Computed values

With PBEsol, we obtain for Pb2SnGeP4 in I-4, tetragonal (at the lattice parameters of Cd2SnGeP4) (remark: without LO-TO splitting) a highest-frequency Γ mode without LO–TO splitting of 412 1/cm.
With r2SCAN, we obtain for CaAgCu4 in F-43m, cubic a lattice constant a of 7.110 Å, a theoretical density of 7.433 g cm⁻³ and a mean nearest-neighbor separation of 2.646 Å.
With PBEsol, we obtain for Ca2ZnO2Br2 in C2/m, monoclinic a hole conductivity effective mass (directional harmonic mean) of 1.232 m₀, a polycrystalline shear modulus in the Voigt-Reuss-Hill approximation of 16.65 GPa, a VRH-averaged elastic modulus E of 44.91 GPa, a Poisson's ratio (Voigt–Reuss–Hill average) of 0.349 and a polycrystalline longitudinal sound velocity of 4.121 km s⁻¹.
Calculations on Cu2ZrP2 in P-3m1 with HSE06 (remark: without LO-TO splitting) yield a highest-frequency Γ mode without LO–TO splitting of 345 1/cm.
With HSE06, we obtain for InPO4 in I4_1/amd, tetragonal a V/N of 11.0 Å³ per atom. Experiment gives InPO4 (Cmcm) a volume of 11.75 Å³/atom (diffraction).
Calculations on ScRhNiCu in F-43m, cubic with r2SCAN yield a theoretical density of 8.146 g cm⁻³, a mean nearest-neighbor separation of 2.615 Å, a lattice constant a of 6.039 Å and an average distance from the Cu site to its 8 nearest neighbors of 2.615 Å.
With LDA, we obtain for InZr3 in I4/mmm, tetragonal an electronic density of states near the Fermi level (within about 0.2 eV) of 0.944 states/eV per atom and a mean Fermi speed of 3.157 10⁵ m/s.
Calculations on ScLa in P-6m2 with HSE06 yield a calculated E_gap of 0.00 eV.
Calculations on AlB2 in P6/mmm with HSE06 yield an electronic density of states near the Fermi level (within about 0.2 eV) of 0.106 states/eV per atom.
With PBEsol, we obtain for MgSnF6 in Fm-3m, cubic a polycrystalline shear modulus in the Voigt-Reuss-Hill approximation of 38.27 GPa, a VRH-averaged elastic modulus E of 98.81 GPa, a c11 of 193.4 GPa, a c12 of 21.53 GPa and a c44 of 20.71 GPa.
Calculations on Ag2HgSiS2Se2 in C2, monoclinic with B3LYP+SOC yield a calculated E_gap of 1.34 eV.
Calculations on HfIrCu in Cmcm, orthorhombic with SCAN+rVV10 yield an electronic density of states near the Fermi level (within about 0.2 eV) of 0.548 states/eV per atom.